DFT results

yavapaiite-type SrGeP2O8 in C2/m, ε = +1% along [010], all other strain components zero; DFT (r2SCAN) (remark: without LO-TO splitting); highest Γ-point phonon frequency: 1203 1/cm
CuAg in P-3m1; DFT (PBEsol); formation enthalpy: 0.11 eV/atom
NOCl in P2_1/c, at a pressure of 2 GPa; rVV10; min. optical phonon freq. at Γ (imag. as negative): 26.85 1/cm
Ti2PdNiZn2In2 in P-4m2; hybrid DFT (HSE06); min. optical phonon freq. at Γ (imag. as negative): 27.01 1/cm
Pt5Ag3 intermetallic in R-3m; PET-MAD-S 1.6 (machine-learned potential); min. optical phonon freq. at Γ (imag. as negative): 74.47 1/cm
In3P2As in Pmn21; DFT (LDA); transverse sound velocity vt of the polycrystalline aggregate: 2.493 km s⁻¹; Debye temperature derived from elastic moduli: 281.6 K
tantalum titanium nitride Ta2Ti3N5 in P-6m2, keeping the Ta2W3N5 lattice; DFT (PBEsol) (remark: doubtful: two programs disagree under PBEsol); mean density of states in a window of roughly ±0.2 eV centred on EF: 0.629 states/eV per atom
BaAuIn3 intermetallic in I4mm, +1% (110) biaxial strain; optPBE-vdW; mean atomic volume: 29.4 Å³/atom
BaAuP in I41md; PET-OMat-S (machine-learned potential); bulk modulus K: 61 GPa
Al4BSb5 in Imm2; N12; harmonic mean of the directional hole effective masses: 0.137 m₀
HfSn2GeO8 in C2/m; DFT (PBEsol); formation enthalpy: -2.20 eV/atom
α-cristobalite SiO2 in P4_12_12, ε_[001] = +3%, uniaxial; BKS (force field); mean atomic volume: 13.6 Å³/atom; vs observed: unstrained SiO2 (P41212): volume 14.11 Å³/atom (10 K, diffraction)
TiCuAl6 intermetallic in P4/mmm; optB88-vdW; mean density of states in a window of roughly ±0.2 eV centred on EF: 0.535 states/eV per atom
GaAlN2 in Cm, +2.25% uniaxial strain along [100], other dimensions held; hybrid DFT (HSE06); computed direct band gap: 4.073 eV
manganese tin fluoride MnSnF6 in Fm-3m; DFT (r2SCAN) (remark: not the ground state); largest local magnetic moment (spin contribution): 4.422 μB
HfMnPtRh intermetallic in F-43m; OFR2; mean density of states in a window of roughly ±0.2 eV centred on EF: 0.731 states/eV per atom; average vF: 4.791 10⁵ m/s; spin polarisation near the Fermi level: -14.37 %; largest local magnetic moment (spin contribution): 3.962 μB
sodium yttrium silver iodide Na2YAgI6 in R3; hybrid DFT (HSE06) (remark: doubtful); conduction-band effective mass: 1.27 m₀
Pb2Si3C4Ge in I-4m2; hybrid DFT (HSE06); min. optical phonon freq. at Γ (imag. as negative): 72.24 1/cm
Ga4AlAsBi4 in R3m; hybrid DFT (HSE06); mean density of states in a window of roughly ±0.2 eV centred on EF: 0.040 states/eV per atom
SrPt3Si2 in P6/mmm; DFT (PBEsol) (remark: doubtful); mean density of states in a window of roughly ±0.2 eV centred on EF: 0.489 states/eV per atom
Cs2SeI4 in I4/mmm, -1.5% (001) biaxial strain; r²SCAN+D4; E_strained − E_unstrained: 1.087 meV atom⁻¹; average in-plane stress (tensile positive): -0.234 GPa
Zr3S5Te in P3m1; HSE06+D3(BJ); elastic stiffness constant C33: 57.60 GPa; elastic stiffness constant C44: 16.20 GPa; Hill-averaged Poisson ratio: 0.221
hafnium zirconium nitride Hf2Zr3N4 in P-3m1; SevenNet-0 (machine-learned potential); mean atomic volume: 13.5 Å³/atom
CsRbGeBr4 in I4mm, -2% biaxial strain in the (110) plane; GW (G0W0 from r²SCAN); computed bandgap energy: 2.14 eV
Y2ScZn3 intermetallic in P4/mmm; r²SCAN+SOC; formation enthalpy: -0.40 eV/atom
MgLa2 intermetallic in Cmcm, -0.5% (001) biaxial strain; DFT (r2SCAN); mean atomic volume: 33.7 Å³/atom
FeNi3Al4 in P4/mmm, +2.4% biaxial strain in the (100) plane; PET-OMAD-S (machine-learned potential); min. optical phonon freq. at Γ (imag. as negative): 115.0 1/cm
Y4Ir3Pd in P4/mmm; DFT (r2SCAN); mean density of states in a window of roughly ±0.2 eV centred on EF: 0.487 states/eV per atom
In4PAs2Sb in P-4m2; hybrid DFT (HSE06); min. optical phonon freq. at Γ (imag. as negative): 42.01 1/cm
lanthanum manganese oxide La2MnO2 in I4/mmm; DFT (r2SCAN) (remark: not the ground state; doubtful: it relaxed to a cell whose proportions differ from the given one's by over 8%); bulk modulus K: 44 GPa
Na2ScMnSe4 in P2/m; PBEsol+DMFT; computed bandgap energy: 0.00 eV
LaTiPt2Ga intermetallic in I-4m2; r²SCAN+SOC; mean density of states in a window of roughly ±0.2 eV centred on EF: 0.844 states/eV per atom